| Compound | Symmetry | Case | Method | Remark | Result | lab value |
|---|---|---|---|---|---|---|
| monoclinic SiGe3O8 | P2 | - | PBEsol | - | relative permittivity εr (electronic contribution, averaged over directions) 4.288; polarization-averaged long-wavelength refractive index 2.071 | - |
| tetragonal CsLiZnSe2 | I-4m2 | - | HLE16 | - | relative permittivity εr (electronic contribution, averaged over directions) 3.913; polarization-averaged long-wavelength refractive index 1.978 | - |
| monoclinic KNa2POS3 | Cm | +1.5% (001) biaxial strain | r²SCAN+D3(BJ)-ATM | - | relative permittivity εr (electronic contribution, averaged over directions) 3.198; polarization-averaged long-wavelength refractive index 1.788 | - |
| TiSiO4 | Cmmm | - | r²SCAN+D3(BJ) | - | relative permittivity εr (electronic contribution, averaged over directions) 5.135; polarization-averaged long-wavelength refractive index 2.266 | - |
| Si2CN4 | Aea2 | - | r²SCAN+D3(BJ) | - | relative permittivity εr (electronic contribution, averaged over directions) 3.338; polarization-averaged long-wavelength refractive index 1.827 | - |
| orthorhombic Ba2In2O5 | Ima2 | +2.4% uniaxial deformation along [100], cell otherwise fixed | PBEsol | doubtful | relative permittivity εr (electronic contribution, averaged over directions) 4.714; polarization-averaged long-wavelength refractive index 2.171 | - |
| tetragonal Li2O | P4_2/mnm | -3.6% biaxial strain parallel to (110), zero out-of-plane strain | LDA | - | relative permittivity εr (electronic contribution, averaged over directions) 3.031; polarization-averaged long-wavelength refractive index 1.741 | unstrained Li2O (Fm-3m): electronic permittivity 2.68 (infrared reflectivity), refractive index 1.644 (at 589 nm, handbook value) |
| CsSrF3 | R-3c | - | PBEsol | - | relative permittivity εr (electronic contribution, averaged over directions) 2.303; polarization-averaged long-wavelength refractive index 1.518; birefringence (ne − no) -0.007 | - |
| BaHfBi2O8 | C2/m | - | r2SCAN | doubtful | relative permittivity εr (electronic contribution, averaged over directions) 5.124; polarization-averaged long-wavelength refractive index 2.264 | - |
| rhombohedral CsSbTe2 | R3m | - | PBEsol | doubtful | relative permittivity εr (electronic contribution, averaged over directions) 13.01; lattice thermal conductivity (κxx + κyy + κzz)/3 at 300 K 1.214 W/(m K); in-plane (⊥ c) lattice thermal conductivity at 300 K 1.308 W/(m K); κL along the c axis at 300 K 1.026 W/(m K); isotopically pure lattice thermal conductivity κ_pure at 300 K, averaged over x, y and z 1.217 W/(m K); polarization-averaged long-wavelength refractive index 3.607 | - |
| orthorhombic CaSnS3 | Pnma | - | r2SCAN | doubtful | relative permittivity εr (electronic contribution, averaged over directions) 8.188; polarization-averaged long-wavelength refractive index 2.861 | - |
| tetragonal Ca4AsSe2Cl | I4/mmm | - | PBEsol | doubtful | relative permittivity εr (electronic contribution, averaged over directions) 6.280; polarization-averaged long-wavelength refractive index 2.506 | - |
| orthorhombic Al3PAs2 | Cmc2_1 | - | AK13 | - | relative permittivity εr (electronic contribution, averaged over directions) 7.042; polarization-averaged long-wavelength refractive index 2.654 | - |
| monoclinic MgNb2O6 | C2/m | - | PBEsol | doubtful: the cells may differ in a second way, such as a distortion that only some of them made, so their differences needn't come from the stated change | relative permittivity εr (electronic contribution, averaged over directions) 4.468 | - |
| Ba2Ag5BiSe6 | C2/m | - | PBEsol | doubtful | relative permittivity εr (electronic contribution, averaged over directions) 11.03; polarization-averaged long-wavelength refractive index 3.321 | - |
| trigonal KPtO6I | P312 | +0.75% (11-20) biaxial strain | r²SCAN+D3(BJ) | - | relative permittivity εr (electronic contribution, averaged over directions) 3.777; polarization-averaged long-wavelength refractive index 1.944 | - |